First-principles data

rhombohedral Li2TaSbO6 [R3] was studied in MACE-MPA-0 (machine-learned potential), where its atomic volume equals 10.8 Å^3/atom.

orthorhombic AgCu3Au2Sn2 [Amm2] was studied in MACE-MPA-0 (machine-learned potential), where its incompressibility equals 86 GPa.

zinc-blende SiGe [F-43m] was studied in MACE-MPA-0 (machine-learned potential), where its atomic volume equals 21.7 Å^3/atom.

Within DFT (PBE), orthorhombic Co3NiTi2 [Amm2] (cell parameters taken from Co3NiIn2) is found to have a net magnetization of 0.37 Bohr magnetons per atom.

trigonal Hg3Zn3S5Se [P3m1] was studied in PET-OMat-S (machine-learned potential), where its atomic volume equals 24.0 Å^3/atom.

Within DFT-LDA, cubic ordered Cs0.25Rb0.75Au [Im-3m] is found to have an atomic volume of 30.8 Å^3/atom.

Within DFT (PBE), trigonal Rb2AuMnCl6 [P-3m1] (cell parameters taken from Cs2AuMnCl6) is found to have an electronic density of states near the Fermi level (within about 0.2 eV) of 0.537 states/eV per atom, an electron spin polarization in an energy window around EF of 78.23 % and a largest local magnetic moment (spin contribution) of 4.026 μ_B.

Within DFT (PBE), monoclinic NaCrSe2 [C2/m] (remark: not the ground state) is found to have a hole effective mass mh* harmonically averaged over directions of 0.499 m_0 and a largest local magnetic moment (spin contribution) of 2.813 μ_B. In the lab, NaCrSe2 (R-3m) shows an ordered moment of 2.3 μB (for Cr, neutron diffraction).

orthorhombic MgZn2O3 [Imm2] (shear strain of +5.4% between the [001] and [100] directions) was studied in DFT (PBEsol), where its calculated lowest direct bandgap equals 1.288 eV. In experiments on MgZn2O3 (alloy, P63mc), the band gap is 3.99 eV (film, optical transmission).

cubic ordered CuI0.25Cl0.75 [P-43m] (biaxially strained by -2% in the (111) plane) was studied in GLLB-SC, where its electron effective mass m* equals 0.27 m_0.

Within r2SCAN+D3(BJ), a 2D form of As2Sb2STe5 (remark: doubtful) is found to have an E_vac − E_CBM of 4.93 eV.

Within DFT (PBEsol), hexagonal TaMo2N3 [P-6m2] (under uniaxial strain of +1% in the [0001] direction) is found to have an electronic density of states near the Fermi level (within about 0.4 eV) of 0.405 states/eV per atom, a strain energy of 2.288 meV atom⁻¹ and a uniaxial stress σ (positive in tension) of 6.926 GPa.

Within DFT (PBEsol), trigonal NbTi2Mo3N6 [P3m1] (at p = 5 GPa) is found to have an electronic density of states near the Fermi level (within about 0.4 eV) of 0.509 states/eV per atom.

Within PET-OMat-S (machine-learned potential), monoclinic Fe7Co5Ni2 [P2/m] is found to have a lowest optical-branch frequency at the BZ center (negative for an imaginary mode) of 81.28 1/cm.

Within vdW-DF-cx, orthorhombic SnMo3Se2Te6 [Imm2] is found to have an electronic density of states near the Fermi level (within about 0.4 eV) of 0.332 states/eV per atom.

trigonal IrTe2 (iridium ditelluride) [P-3m1] was studied in DFT (PBE) (remark: doubtful: it includes the strain energy of another functional's geometry), where its energy relative to the pyrite phase equals -28.02 meV atom⁻¹.